DFT results

Q: What does GGA-PBEsol give for Y2TiInN in P4/mmm?
A: The D(E) averaged from about 0.2 eV below to about 0.2 eV above E_F is 0.672 states/eV per atom, the near-E_F spin polarization is 19.57 %, the Hill shear modulus is 68.36 GPa, the aggregate Young's modulus Y (VRH) is 168.6 GPa, the elastic stiffness c11 is 199.7 GPa and the elastic stiffness c12 is 21.56 GPa.

Task: estimate the DFT-LDA result for B20 manganese monosilicide.
Answer: D(E) averaged from about 0.2 eV below to about 0.2 eV above E_F 0.945 states/eV per atom, near-E_F spin polarization -7.50 % and maximum site-projected spin moment 0.628 μ_B
When MnSi (P213) is measured, the ordered moment is 0.4 μB (for Mn, roughly, in the limit of 0 K).

Q: What does SOGGA give for C49 hafnium disilicide (+1.5% biaxial strain parallel to (010))?
A: The D(E) averaged from about 0.2 eV below to about 0.2 eV above E_F is 0.255 states/eV per atom, the strain energy E_s is 6.650 meV atom⁻¹ and the mean biaxial stress (tension positive) is 4.464 GPa.

Task: estimate the r²SCAN result for PtZnAg2 in P4mm (in the PtAuAg2 lattice).
Answer: D(E) averaged from about 0.2 eV below to about 0.2 eV above E_F 0.278 states/eV per atom, average band velocity magnitude at E_F 10.67 10⁵ m/s, intraband plasma frequency ω_p (isotropic average) 7.345 eV, intraband plasma frequency ω_p (E ∥ ab) 7.357 eV, c-axis Drude plasma frequency 7.321 eV and ρ_0λ averaged over transport directions 10.30 10⁻¹⁶ Ω m²

Q: What does WC+SOC give for TaAu in Cmme?
A: The D(E) averaged from about 0.2 eV below to about 0.2 eV above E_F is 0.733 states/eV per atom and the average band velocity magnitude at E_F is 4.744 10⁵ m/s.

Q: What does OFR2 give for HfWRuC in P-6m2 (in the TiWRuC lattice)?
A: The D(E) averaged from about 0.2 eV below to about 0.2 eV above E_F is 0.427 states/eV per atom.

Q: What does r²SCAN give for TiNb2MoN4 in P3m1?
A: The D(E) averaged from about 0.2 eV below to about 0.2 eV above E_F is 0.433 states/eV per atom, the Hill shear modulus is 209.7 GPa, the aggregate Young's modulus Y (VRH) is 516.8 GPa, the elastic stiffness c11 is 549.1 GPa, the elastic stiffness c12 is 191.7 GPa and the elastic stiffness c13 is 167.5 GPa.

Q: What does GGA-PBEsol give for IrPdGeSi in Pmn21?
A: The D(E) averaged from about 0.2 eV below to about 0.2 eV above E_F is 0.196 states/eV per atom, the Hill shear modulus is 84.43 GPa, the aggregate Young's modulus Y (VRH) is 220.6 GPa, the Voigt-Reuss-Hill Poisson ratio ν_VRH is 0.306, the longitudinal wave velocity of the polycrystalline aggregate is 5.216 km s⁻¹ and the polycrystalline transverse sound velocity is 2.756 km s⁻¹.

Q: What does DFT-LDA give for inverse Heusler Ti2CoGa?
A: The D(E) averaged from about 0.2 eV below to about 0.2 eV above E_F is 1.159 states/eV per atom, the average band velocity magnitude at E_F is 1.403 10⁵ m/s, the near-E_F spin polarization is 72.34 % and the maximum site-projected spin moment is 0.939 μ_B.

Task: estimate the HSE result for B27 titanium monosilicide (+0.5% biaxial strain parallel to (001)).
Answer: D(E) averaged from about 0.2 eV below to about 0.2 eV above E_F 0.182 states/eV per atom, strain energy E_s 0.822 meV atom⁻¹ and mean biaxial stress (tension positive) 1.673 GPa

Task: estimate the vdW-DF result for IrAl7 in Cmmm.
Answer: D(E) averaged from about 0.2 eV below to about 0.2 eV above E_F 0.319 states/eV per atom

Task: estimate the GGA-PBEsol result for TiNbPd2 in P4/mmm.
Answer: D(E) averaged from about 0.2 eV below to about 0.2 eV above E_F 1.003 states/eV per atom, average band velocity magnitude at E_F 4.160 10⁵ m/s, Hill shear modulus 71.38 GPa, aggregate Young's modulus Y (VRH) 190.8 GPa, elastic stiffness c11 232.3 GPa and elastic stiffness c12 184.2 GPa

Q: What does MS-B86bl give for zincblende copper(II) oxide (uniaxial strain ε = -2.4% along [110])?
A: The D(E) averaged from about 0.2 eV below to about 0.2 eV above E_F is 1.193 states/eV per atom, the average band velocity magnitude at E_F is 2.748 10⁵ m/s, the strain energy E_s is 0.788 meV atom⁻¹ and the applied uniaxial stress (σ > 0 for tension) is -1.315 GPa.

Q: What does r²SCAN give for Hf2TiC3 in I4/mmm (on the lattice of Ta2TiC3)?
A: The D(E) averaged from about 0.2 eV below to about 0.2 eV above E_F is 0.116 states/eV per atom.

Q: What does r²SCAN give for BaOsO3 in Pm-3m (at 8 GPa)?
A: The D(E) averaged from about 0.2 eV below to about 0.2 eV above E_F is 0.776 states/eV per atom.

Task: estimate the GGA-PBEsol result for GaB4As3Sb2 in R3m.
Answer: D(E) averaged from about 0.2 eV below to about 0.2 eV above E_F 0.215 states/eV per atom

Q: What does DFT-LDA give for Sc2Pd3Pt in R-3m (in the Sc2Co3Pt lattice)?
A: The D(E) averaged from about 0.2 eV below to about 0.2 eV above E_F is 0.667 states/eV per atom.

Q: What does GGA-PBEsol give for W4Nb3Mo in Cm (under biaxial strain of +1.5% in the (001) plane, other dimensions fixed)?
A: The D(E) averaged from about 0.2 eV below to about 0.2 eV above E_F is 0.489 states/eV per atom, the strain energy E_s is 13.11 meV atom⁻¹ and the mean biaxial stress (tension positive) is 8.345 GPa.

Task: estimate the BEEF-vdW result for CaZnGeH in P4/nmm (remark: doubtful: it relaxed to a cell whose proportions differ from the given one's by over 8%).
Answer: D(E) averaged from about 0.2 eV below to about 0.2 eV above E_F 0.266 states/eV per atom

Q: What does optB88-vdW give for HfPt in Cmcm (in the TiPt lattice)?
A: The D(E) averaged from about 0.2 eV below to about 0.2 eV above E_F is 0.597 states/eV per atom and the average band velocity magnitude at E_F is 3.906 10⁵ m/s.

Q: What does r²SCAN+SOC give for Sr2SnPbSi in Pm (-2.4% biaxial strain parallel to (010))?
A: The D(E) averaged from about 0.2 eV below to about 0.2 eV above E_F is 0.309 states/eV per atom, the strain energy E_s is 11.05 meV atom⁻¹ and the mean biaxial stress (tension positive) is -2.417 GPa.

Q: What does SOGGA give for In3BN4 in P-43m?
A: The D(E) averaged from about 0.2 eV below to about 0.2 eV above E_F is 0.045 states/eV per atom, the Hill shear modulus is 78.81 GPa, the aggregate Young's modulus Y (VRH) is 205.7 GPa, the elastic stiffness c11 is 246.2 GPa, the elastic stiffness c12 is 140.8 GPa and the elastic stiffness c44 is 103.2 GPa.

Task: estimate the r²SCAN result for Ti4AgInN2 in P-6m2.
Answer: D(E) averaged from about 0.2 eV below to about 0.2 eV above E_F 0.511 states/eV per atom

Q: What does r²SCAN+D3(BJ) give for ZrTiVS6 in P3m1?
A: The D(E) averaged from about 0.2 eV below to about 0.2 eV above E_F is 0.190 states/eV per atom, the near-E_F spin polarization is 85.19 % and the maximum site-projected spin moment is 1.245 μ_B.